Computed values

| formula | symmetry | case | theory | remark | volume [Å³/atom] | measured |
|---|---|---|---|---|---|---|
| Mg2SSe | P3m1, trigonal | under 2 GPa | PET-OMat-S (machine-learned potential) | - | 24 | - |
| manganese iron arsenide (MnFeAs) | P-62m, hexagonal | biaxially strained by +3% in the (10-10) plane | DFT-PBE | - | 14 | unstrained MnFeAs (P-62m): volume = 13.38 Å³/atom (diffraction) |
| gallium aluminum antimonide (GaAlSb2) | P-4m2, tetragonal | under 4 GPa | PBEsol+D3(BJ) | - | 27 | - |
| Hf2W2N5 | C2/m | - | PET-OMat-S (machine-learned potential) | - | 12 | - |
| intermetallic Ru3RhAl4 | P4/mmm, tetragonal | P4/mmm ordering, 50% unlike pairs | rVV10 | - | 14 | - |
| Y3Sc2Ga3N8 | Cm | - | r²SCAN+rVV10 | - | 13 | - |
| B1 OZn | - | - | MACE-MPA-0 (machine-learned potential) | - | 10 | OZn (P63mc): volume = 11.90 Å³/atom (298 K, diffraction) |
| intermetallic AgAu2Sn | Pmm2, orthorhombic | - | DFT-r2SCAN | - | 19 | - |
| ruthenium molybdenum silicide (Ru2MoSi6) | I4/mmm, tetragonal | - | DFT-PBEsol | - | 13 | - |
| La2TaNbO8 | C2 | -2.25% biaxial strain in the (100) plane | PET-OMat-S+D3(BJ) (machine-learned potential) | - | 13 | - |
| intermetallic MnCoPt6 | P4mm, tetragonal | +0.5% [100] uniaxial strain | PET-OMat-S (machine-learned potential) | - | 15 | - |
| intermetallic MnFeSn4 | I422, tetragonal | - | DFT-PBEsol | - | 19 | - |
| InAuO | Cmme | - | DFT-PBEsol | - | 20 | - |
| alpha-quartz SiO2 | P3221 | - | BKS (force field) | - | 13 | volume = 12.55 Å³/atom (diffraction) |
| L12 Pd3Sc | - | - | PET-OMat-S (machine-learned potential) | - | 16 | volume = 15.63 Å³/atom (diffraction) |
| Cu2SSe3SnZn | Cm, monoclinic | - | PBE+D3 | - | 22 | - |
| NaSbO2 | P4mm | -2% biaxial strain in the (110) plane | DFT-PBEsol | doubtful | 14 | - |
| aktashite (As4Cu6Hg3S12) | - | +0.5% [0001] uniaxial strain | PET-MAD-S 1.6 (machine-learned potential) | - | 21 | unstrained As4Cu6Hg3S12 (R3): volume = 20.31 Å³/atom (diffraction) |
| Au5Sn | R32 | - | MACE-MPA-0 (machine-learned potential) | - | 19 | volume = 17.88 Å³/atom (diffraction) |
| Pb2NCl | R-3m | - | PET-MAD-S 1.6 (machine-learned potential) | - | 23 | - |
| Co2P | Pnma | +2.4% biaxial strain in the (100) plane | PET-OMat-S (machine-learned potential) | - | 11 | unstrained Co2P (Pnma): volume = 10.92 Å³/atom (diffraction) |
| cobalt nickel silicide (Co3NiSi4) | R3, rhombohedral | +2.4% [0001] uniaxial strain | GFN1-xTB (tight binding) | - | 12 | - |
| AgCrS2 | R3m | - | DFT-PBEsol | - | 17 | volume = 17.93 Å³/atom (4 K, diffraction) |
| IrCo3 | R-3m | - | PET-OMat-S (machine-learned potential) | - | 12 | - |